Calculated properties

NiAg2In [P3m1], at 8 GPa by r²SCAN → mean density of states in a window of roughly ±0.2 eV centred on E_F 0.488 states/eV per atom, average Fermi velocity 5.891 10⁵ m/s
CoFe [Pm-3m], +3% uniaxial strain along [111] by GGA-PBEsol (remark: doubtful) → average Fermi velocity 3.355 10⁵ m/s
KCrP2S7 [C2] by GGA-PBE → E_form -0.6 eV per atom
KFe2As2 [I4/mmm] by GGA-PBE → magnetic moment per atom 0.3 μ_B/atom
Na₂CrO₃ [Fddd] by PBE+U → lattice parameter along the a axis 6.417 Å, cell parameter along the b axis 8.965 Å, c-axis length 18.14 Å
LaYAl₂S₆ [R32], -1.2% biaxial strain in the (0001) plane by GGA-PBE → theoretical lowest direct bandgap 1.379 eV
SnPtTe4 [P2/m], -3% biaxial strain in the (010) plane by DFT-LDA → atomic volume 26 A^3/atom
MnFe3 [P4/mmm] by MACE-MPA-0 (machine-learned potential) → lowest zone-centre optic mode frequency (negative when imaginary) 151.4 cm⁻¹
TaPt₂Te₆ [C2/m], at 3 GPa by r2SCAN+rVV10 → mean density of states in a window of roughly ±0.2 eV centred on E_F 0.442 states/eV per atom
Th₂Ga [I4/mcm] by r²SCAN → crystal density 10.66 g/cm^3, avg. NN distance r_NN 3.104 Å, lattice parameter along the a axis 7.539 Å, c-axis length 5.852 Å, avg. NN distance at the Ga site (10 neighbors) 3.140 Å; vs measured: a = 7.481, c = 5.95 Å (diffraction)
WNb2ReS8 [Pmm2], -3% biaxial strain in the (001) plane by rev-vdW-DF2 → theoretical E_gap 0.0 eV
SnSiGe₂ [R3m], +3% biaxial strain in the (0001) plane by GFN1-xTB (tight binding) → atomic volume 26 A^3/atom
Ga₃Al₃As₂Sb₄ [Cm], -1.6% biaxial strain in the (100) plane by GGA-PBEsol (remark: doubtful: the gap is so narrow that the bands may be inverted) → effective mass of electrons 0.12 m_0
LaNiIn₂ [Cmmm] by PET-OMat-S (machine-learned potential) → VRH shear modulus G 26.49 GPa, aggregate Young's modulus Y (VRH) 70.40 GPa, Poisson's ratio ν_H in the Hill approximation 0.329, longitudinal sound speed in the polycrystalline material 3.754 km/s, S-wave velocity of the polycrystalline material 1.896 km/s, Debye temperature from elastic wave velocities 219.2 K
antiperovskite La3InN [Pm-3m] by GGA-PBEsol → lattice parameter along the a axis 5.064 Å, crystal density 6.977 g/cm^3, avg. NN distance r_NN 2.742 Å, shortest In–neighbor distance in the first coordination shell 3.581 Å, longest In–neighbour distance in the first coordination sphere 3.581 Å; vs measured: a = 5.102 Å (single crystal, single-crystal diffraction), density = 6.821 g/cm³ (cubic, calculated from X-ray lattice parameter)
Ga₂S₂Te [I4₁md] by r2SCAN+D3(BJ) → atomic volume 25 A^3/atom